DFT results

| compound | space group | case | method | remark | result | observed |
|---|---|---|---|---|---|---|
| GeH | P-3m1 | - | HSE06@PBE | - | computed lowest direct band-gap energy E_dir 1.673 eV | - |
| NbWS2Se2 | P-6m2, #187 | - | PBE+D3(BJ) | - | a-axis lattice constant 3.275 Å; c 12.41 Å; density 7.182 g/cc; mean distance to the closest neighbouring atom 2.501 Å | - |
| wurtzite BN | - | - | GW (G0W0@PBE) | - | computed energy band gap 6.7 eV | BN (phase not stated): band gap 6.4 eV (300 K, indirect) |
| MnFeNi2 | P4/mmm, #123 | - | DFT (PBEsol) | not the ground state | wavenumber of the lowest-lying optical phonon at the Brillouin zone centre (negative if imaginary) 209.8 cm⁻¹ | - |
| TbH2 | Fm-3m | - | DFT (PBEsol) | not the ground state | net magnetic moment μ 2.0 μB per atom | - |
| In2Ga2SSe3 | - | sheet, biaxial in-plane strain ε = +1.2% | r2SCAN meta-GGA | - | energy relative to the unstrained structure 2.342 meV/atom; avg. in-plane σ2D (tension > 0) 1.013 N/m | - |
| ordered Ta0.5Nb0.5Ru | P4mm, #99 | +4.5% biaxial strain in (110), no Poisson relaxation | PET-OMat-S (machine-learned potential) | - | energy relative to the unstrained structure 88.94 meV/atom; ⟨σ∥⟩ (tension positive) 17.54 GPa | - |
| ScY2AlO6 | R3, #146 | - | B3LYP | - | computed energy band gap 6.7 eV | - |
| ordered Na0.8Li0.2F | I4/mmm, #139 | - | HSEsol | - | computed energy band gap 8.1 eV | - |
| Si2CGe | R3m, #160 | -3% axial strain in the [0001] direction | GFN1-xTB (tight binding) | - | V/N 16 A^3/atom | - |
| ordered Ge0.2Si0.8C | I-4, #82 | -1% axial strain in the [110] direction | DFT-LDA | - | V/N 10 A^3/atom | - |
| GeO2 | C2 | - | PET-OMAD-S (machine-learned potential) | - | V/N 20 A^3/atom | GeO2 (P42/mnm): volume 9.26 Å³/atom (diffraction) |
| ordered Zr0.5Ti0.5S2 | P-3m1, #164 | - | HSEsol | doubtful: the step to a band edge, which was taken from another method's bands, may not hold here | computed lowest direct band-gap energy E_dir 1.031 eV | - |
| tetragonal PbTiO3 | P4mm, #99 | - | MACE-MPA-0+D3(BJ) (machine-learned potential) | without LO-TO splitting | highest Γ-point phonon frequency 713 cm⁻¹ | highest zone-centre phonon 626.8 cm⁻¹ (tetragonal perovskite, ceramic, 300 K, unpolarised Raman) |
| Ti3AlN | Pm-3m, #221 | -1.5% axial strain in the [110] direction | DFT (PBE) | - | density 4.373 g/cc; mean distance to the closest neighbouring atom 2.221 Å; shortest Al–X distance (X in the first shell) 2.875 Å; longest Al–X distance (X = first-shell neighbor) 2.928 Å; mean lateral strain ε_lat 0.595 % | - |
| B2NP | Amm2, #38 | - | r2SCAN+D3(BJ) | - | V/N 13 A^3/atom | - |
| ordered In0.5Al0.5P | P-4m2, #115 | - | DFT (PBE) | - | static k value 12 | - |
| AlBCS | P3m1, #156 | - | rVV10 | - | a-axis lattice constant 2.897 Å; c 6.747 Å; density 2.772 g/cc; mean distance to the closest neighbouring atom 1.993 Å | - |
| KNaGeAs2 | Ima2, #46 | - | HSE06@PBE | - | computed lowest direct band-gap energy E_dir 1.384 eV | - |
| wurtzite CdSe | - | - | PBE+D3(BJ) | - | me* 0.06 m0 | electron mass 0.13 m_e (wurtzite, 300 K) |
| Sr2Cl2BrI | R3m, #160 | (0001) biaxial strain, ε = +3.6% | DFT (PBE) | - | a-axis lattice constant 5.000 Å; c 29.93 Å; density 3.482 g/cc; mean distance to the closest neighbouring atom 3.099 Å; shortest Cl–X distance (X in the first shell) 3.002 Å; longest Cl–X distance (X = first-shell neighbor) 3.010 Å | - |
| ordered Sn0.1Si0.4Ge0.5 | Cm, #8 | +1.5% axial strain in the [001] direction | GFN1-xTB (tight binding) | - | V/N 24 A^3/atom | - |
| CdPtH6 | R-3m, #166 | - | PET-MAD-S 1.6+D3(BJ) (machine-learned potential) | - | elastic stiffness coefficient c44 7.99 GPa; polycrystalline Poisson's ratio ν (Hill average) 0.243 | - |
| ZrSi | Fm-3m | on the lattice of ZrAs | DFT-LDA | - | mean distance to the closest neighbouring atom 2.681 Å; average Si-site bond length (6 nearest neighbors) 2.681 Å | - |